Computed values

- CaTl2I4 (#12), under 2 GPa pressure: LDA average volume per atom 33.7 A^3/atom
- Ag2B (#58): r²SCAN average volume per atom 15.2 A^3/atom
- MgZnS2 (P-4m2): PBEsol average volume per atom 20.8 A^3/atom
- fluorite-type SiO2 (#225): r²SCAN average volume per atom 7.8 A^3/atom; vs experiment: SiO2 (P3221): volume 12.58 Å³/atom (298 K, diffraction)